Calculations on GaAl₂Sb₃ (gallium aluminum antimonide) [Cmc2₁] with r²SCAN+D3(BJ)-ATM yield a volume per atom of 29 Å³/atom.
Calculations on Cs₂GeCl₅I [I4mm] (+1.5% biaxial strain in the (110) plane) with PET-OMAD-S (machine-learned potential) yield a volume per atom of 32 Å³/atom.
With r2SCAN, we obtain for MoNAs [Cmc2₁] a volume per atom of 13 Å³/atom.
With HSE06, we obtain for Ba₂SrMn₂O₈ (barium strontium manganese oxide) [R-3m] a volume per atom of 15 Å³/atom.
Calculations on ordered Zr₀.₅Ti₀.₅Se₂ [P2/m] (-2% uniaxial strain along [010]) with HSE06+D3(BJ) yield a volume per atom of 22 Å³/atom. Measurements on unstrained Zr0.5Ti0.5Se2 (P2/m) find a volume of 23.13 Å³/atom (diffraction).
Calculations on Ta3CN2 [P-62m] with PET-OMAD-S (machine-learned potential) yield a volume per atom of 11 Å³/atom.
Calculations on PdGa5 [P-62m] with LDA yield a volume per atom of 16 Å³/atom. Experimentally, PdGa5 (I4/mcm) has a volume of 17.33 Å³/atom (diffraction).
Calculations on LaScCN₂O₂ [P3m1] with r2SCAN yield a volume per atom of 14 Å³/atom.
Calculations on VNb2W3 [P4/mmm] with r2SCAN yield a volume per atom of 16 Å³/atom.
Calculations on Zr [Fm-3m] with EAM (force field) yield a volume per atom of 23 Å³/atom. Experiment gives Zr (Im-3m) a volume of 23.72 Å³/atom (diffraction).
Calculations on Ba₂OsBiO₆ (barium osmium bismuth oxide) [R-3] (-0.75% uniaxial strain along [1-100]) with HSE06 (remark: not the ground state; doubtful: the cells may differ in a second way, such as a distortion that only some of them made, so their differences needn't come from the stated change) yield a volume per atom of 15 Å³/atom.
With TPSS, we obtain for Al₃NPAs [P3m1] (at 16 GPa) a volume per atom of 16 Å³/atom.
With HSE06, we obtain for intermetallic NiCu₃ [C2/m] (remark: doubtful) a volume per atom of 12 Å³/atom.
With r2SCAN, we obtain for Na2SnTeO6 [R-3] a volume per atom of 12 Å³/atom. In experiments on Na2SnTeO6 (P21/c), the volume is 11.35 Å³/atom (diffraction).
With LDA, we obtain for chalcopyrite CdGeAs2 [I-42d] a volume per atom of 24 Å³/atom.
With r2SCAN, we obtain for TaSb₄ (tantalum antimonide) [C2/c] a volume per atom of 28 Å³/atom.